First-principles data

LDA run on tetragonal Ta4RuCo4Ni (P4/mmm, #123) finished: calculated band gap Eg = 0.0 eV
HSE06 run on tetragonal W2FePt9 (P4/mmm, #123) finished: volume per atom = 15 Å³/atom
MACE-MPA-0 (machine-learned potential) run on monoclinic RhAgP2O8 (C2/m, #12), +3% biaxial strain in the (001) plane finished: total energy per atom referenced to zero strain = 9.574 meV atom⁻¹, mean biaxial stress (tension positive) = 3.792 GPa
GAM run on tetragonal Nb2Co2In (P4/mbm, #127) finished: volume per atom = 16 Å³/atom
HISS run on La3NbO7 (Pnma), +1.2% biaxial strain in the (100) plane (remark: doubtful) finished: electron effective mass = 1.61 m_0
r2SCAN run on cubic PdPt3In4 (Im-3m, #229), +1.5% uniaxial strain along [110] finished: density ρ = 13.53 g/cm3, mean nearest-neighbour (NN) spacing = 2.835 angstrom, smallest first-neighbour distance of indium = 2.835 angstrom, first-shell In bond distance (max.) = 2.849 angstrom, average strain perpendicular to the loading direction = -0.635 %
r2SCAN run on Ga7N5P2 (R3m) finished: density of states N(E) averaged over approximately EF ± 0.4 eV = 0.050 states/eV per atom
PET-MAD-S 1.6 (machine-learned potential) run on Y6CoBiSb (P-6), +3% biaxial strain in the (10-10) plane finished: total energy per atom referenced to zero strain = 10.80 meV atom⁻¹, mean biaxial stress (tension positive) = 2.335 GPa
r2SCAN run on monoclinic ordered ZnSiP0.5SbAs0.5 (C2, #5), +4.5% biaxial strain in the (001) plane finished: total energy per atom referenced to zero strain = 36.18 meV atom⁻¹, mean biaxial stress (tension positive) = 5.183 GPa
SevenNet-l3i5 (machine-learned potential) run on trigonal CdTiTeO6 (P-31c, #163) finished: G_VRH = 40.07 GPa, E_Hill = 106.5 GPa, frequency of the highest optical mode at Γ in the computed cell = 649.5 cm⁻¹, relative energy vs. P312 ordering = -1.042 meV atom⁻¹, VRH Poisson's ratio = 0.329, longitudinal sound velocity vl (polycrystalline) = 5.342 km s⁻¹
r2SCAN run on A15 V3Ir (Pm-3n), +3% shear strain between [110] and [001] finished: total energy per atom referenced to zero strain = 4.317 meV atom⁻¹, σ_shear = 3.375 GPa
MACE-MPA-0 (machine-learned potential) run on ZrSe (P-62m) finished: E_f = -0.9 eV atom⁻¹
WC run on Ti5Ru6 (Immm), -2% biaxial strain in the (100) plane finished: density of states N(E) averaged over approximately EF ± 0.4 eV = 0.701 states/eV per atom
MACE-MPA-0 (machine-learned potential) run on tetragonal Ta8V (I4/mmm, #139) finished: elastic modulus C44 = 41.62 GPa, VRH Poisson's ratio = 0.401, longitudinal sound velocity vl (polycrystalline) = 4.016 km s⁻¹, aggregate shear-wave velocity VS = 1.631 km s⁻¹, Debye temperature ΘD from the average sound velocity = 210.9 K
LDA run on monoclinic PdSnSe4 (C2/m, #12), started as P-1 finished: volume per atom = 22 Å³/atom
HSE06 run on La2S2HF (P-6m2) finished: lattice constant a = 4.114 angstrom, lattice parameter c = 7.685 angstrom, density ρ = 5.336 g/cm3, mean nearest-neighbour (NN) spacing = 2.593 angstrom
PBEsol0 run on triclinic PN2Cl5 (P1, #1) finished: calculated band gap Eg = 5.2 eV
PBEsol run on monoclinic Tl3Ga5C6 (Pm, #6) finished: calculated band gap Eg = 0.0 eV
r2SCAN run on C4H7I2NSe2 (Cc) finished: E_f = -0.1 eV atom⁻¹
PBEsol run on monoclinic C12H30I4N2 (C2/m, #12) finished: volume per atom = 12 Å³/atom [experiment: volume 11.72 Å³/atom (295 K, diffraction)]
PBEsol run on cubic MnIr2Ge (Fm-3m, #225) finished: net spin moment = 1.2 Bohr magnetons per atom
rev-vdW-DF2 run on rhombohedral MoH3F3 (R3m, #160), at 12 GPa finished: calculated band gap Eg = 2.6 eV
HSE06 run on tetragonal ordered MnPt5As0.5P0.5 (I4/mmm, #139), spins alternating (101) planes finished: calculated band gap Eg = 0.0 eV
PBEsol run on rhombohedral ordered Sn1.5Ge0.5C5 (R3m, #160) finished: density of states N(E) averaged over approximately EF ± 0.4 eV = 0.109 states/eV per atom
PBEsol run on Al (Im-3m), at 5 GPa finished: volume per atom = 16 Å³/atom [experiment: Al (Fm-3m) at ambient pressure: volume 16.60 Å³/atom (diffraction)]
PBEsol+D3 run on chalcopyrite AgAlS2, +2% biaxial strain in the (100) plane, other dimensions held finished: total energy per atom referenced to zero strain = 8.167 meV atom⁻¹, mean biaxial stress (tension positive) = 2.998 GPa
rev-vdW-DF2 run on triclinic N (P-1, #2), -0.75% uniaxial strain along [010] finished: lattice constant a = 3.959 angstrom, lattice parameter b = 3.917 angstrom, lattice parameter c = 5.252 angstrom, density ρ = 1.142 g/cm3, mean nearest-neighbour (NN) spacing = 1.111 angstrom, smallest first-neighbour distance of nitrogen = 1.111 angstrom [experiment: unstrained N2 (cubic, Pa-3): density 1.03 g/cm³ (20 K)]
r2SCAN run on monoclinic MgCdZn4Te6 (Cm, #8) finished: harmonic mean of the directional hole effective masses = 0.312 m_0
PET-OMat-S (machine-learned potential) run on tetragonal TiNb2CoCu6 (P4mm, #99) finished: lowest q = 0 optical phonon frequency ν_opt (minus sign if imaginary) = 64.94 cm⁻¹
HSEsol run on hexagonal BaAl2In2O7 (P63/m, #176), at 4.5 GPa finished: electron effective mass = 0.37 m_0
HSE06+D3(BJ) run on trigonal ordered TiTaS0.5Se3.5 (P3m1, #156) finished: density of states N(E) averaged over approximately EF ± 0.4 eV = 0.317 states/eV per atom
r2SCAN run on trigonal NaFeAlH6 (P312, #149) (remark: doubtful) finished: harmonic mean of the directional hole effective masses = 6.345 m_0